DFT results

| compound | symmetry | system | theory | remark | heat of formation [eV atom⁻¹] | observed |
|---|---|---|---|---|---|---|
| V₃S₃Se₂Te | No. 156 | - | rev-vdW-DF2 | - | -0.8 | - |
| Al₃Rh₂ | No. 139 | - | PET-OMAD-S (machine-learned potential) | - | -0.9 | - |
| YAgPo₂ | No. 227 | - | PBEsol | - | -0.6 | - |
| SnBr₂O₃S₂ | No. 152 | - | TM | doubtful: it includes the strain energy of another functional's geometry | -0.8 | - |
| PbS | I4/mmm | - | LDA | - | -0.6 | PbS (Fm-3m): formation enthalpy = -0.5203 eV/atom (298 K) |
| GeSi₅C₅Sn | No. 25 | - | r2SCAN+rVV10 | - | 0.1 | - |
| BiCs₄AsO₅ | No. 8 | - | AM05 | doubtful: it includes the strain energy of another functional's geometry | -1.4 | - |
| Pt3Si4 | C2/m | - | RPA@r2SCAN | doubtful: it includes the strain energy of another functional's geometry | -0.4 | - |
| ordered In₁.₅Al₁.₅N₂As | No. 156 | - | LDA | doubtful: it includes the strain energy of another functional's geometry | -0.4 | - |
| GaNaAsH | No. 186 | - | SCAN | doubtful: it includes the strain energy of another functional's geometry | -0.4 | - |
| RhCo7 | P-6m2 | - | HSE06 | - | -0.1 | - |
| Co₅Mn₂ | No. 166 | - | PBEsol | - | 0.0 | - |
| Ag2MoO4 | Fd-3m | - | AM05 | doubtful: it includes the strain energy of another functional's geometry | -1.1 | formation enthalpy = -840.9 kJ/mol |
| CoRuZr₂ | No. 166 | - | PBEsol | not the ground state | -0.4 | - |
| Hg₃PbS₂Se₂ | No. 25 | ordered, space group Amm2 | LDA | doubtful: it includes the strain energy of another functional's geometry | -0.3 | - |
| In₂HgSc | No. 123 | - | vdW-DF | doubtful: it includes the strain energy of another functional's geometry | -0.3 | - |
| Sr₄PbO₅ | No. 12 | - | PBEsol | - | -2.5 | - |
| PdNiInBi | P4mm | - | LDA | doubtful: it includes the strain energy of another functional's geometry | 0.0 | - |
| Sc₂AgCuBa₄O₈ | No. 139 | - | r2SCAN | - | -2.1 | - |
| MoCrHf₂N₂ | No. 38 | - | r2SCAN | - | -0.9 | - |
| In₃Cu₂Ag₄Au₃ | No. 156 | - | PBEsol | - | 0.0 | - |
| In₂Cu₅ | No. 66 | - | PET-OMat-S (machine-learned potential) | - | 0.0 | - |
| Bi₂Ti₃ScP₂ | No. 156 | - | PBEsol | - | -0.9 | - |
| PbBaSe₃ | No. 140 | - | r2SCAN | - | -1.1 | - |